First-principles data

formula  space group  case  functional  remark  V/N [Å³/atom]  experiment
Mo6Co7  R-3m  P = 3 GPa  PBEsol  -  12.1  Mo6Co7 (R-3m) at ambient pressure: volume = 12.90 Å³/atom (diffraction)
CoNi2  P-3m1  -  WC  -  10.4  -
BaCuGa3  I4mm  biaxially strained by +2.4% in the (001) plane  PBEsol  -  21.4  -
VNi2Se6  C2/m  -  r²SCAN+rVV10  -  20.0  -
Ag8Ga  I4/mmm  -  r2SCAN  -  17.2  -
ZrHf2S  Cmcm  -  r²SCAN+SOC  -  19.0  -
Lu3PdNi2  P4/mmm  -  MACE-MPA-0 (machine-learned potential)  -  18.9  -
CrN  P6_3/mmc  -1% uniaxial strain parallel to [1-100]  MACE-MPA-0 (machine-learned potential)  -  8.1  unstrained CrN (Fm-3m): volume = 8.92 Å³/atom (diffraction)
Nb3Co4Ge4  Immm  -  PBEsol  -  13.6  -
Pb3LaSe4  Cmmm  -  r2SCAN  -  29.9  -
La2Au6Al  P-3m1  -  PBEsol  -  20.9  -
ordered Al0.5Ga0.5P0.75As0.25  P3m1  -  PBEsol  -  20.9  -
MnPd3Au4  Immm  -  PBEsol  -  15.6  -
CaRhAs  P2_13  -  r2SCAN  -  21.5  -
SrBi2TiO6  R3  -  r2SCAN  -  14.9  -
AlO  Imm2  biaxially strained by -2% in the (010) plane  LAK  -  14.3  -
InS  I4/mmm  -  HSE06  -  22.2  InS (Pnnm): volume = 23.29 Å³/atom (diffraction)
ilmenite CdSnO3  R-3  +1.2% uniaxial strain along [1-100]  HSE06  -  13.0  -
Cd2As2O7  P-1  -  r2SCAN  -  13.9  Cd2As2O7 (C2/m): volume = 13.55 Å³/atom (293 K, diffraction)
Hf3NbCN2  Imm2  +0.5% uniaxial strain parallel to [001]  r2SCAN  -  13.2  -
MgLa2ZrO6  R-3  biaxially strained by +1.5% in the (0001) plane  HSE06  -  13.4  -
TiSe5  Cmcm  at 1 GPa  SCAN+rVV10  -  23.5  -
Mn6PdPt3Ni4  P1  -  PET-OMat-S (machine-learned potential)  not the ground state  13.6  -
Mg2InSbO6  R3  -  optPBE-vdW  -  11.6  -
AuSbO2  P6_3/mmc  -  optPBE-vdW  -  17.9  -
VFeRhPt  Pmmm  -  MACE-MPA-0 (machine-learned potential)  -  13.6  -
RuPdGe2Si2  R-3m  -  PBEsol  -  16.2  -
Ga2AlP3  Cm  -  PBEsol  -  20.2  -
Pb7S5Se2  R-3m  -  SevenNet-l3i5 (machine-learned potential)  -  27.9  -
CuAlSSe  Cc  P1 configuration, 67% heteroatomic pairs  SevenNet-l3i5+D3(BJ) (machine-learned potential)  -  19.6  -
CaK2Se2  P-3m1  biaxially strained by -0.8% in the (10-10) plane  PET-OMat-S (machine-learned potential)  -  32.3  -
NpPt2  Fd-3m  -  LDA  -  17.8  -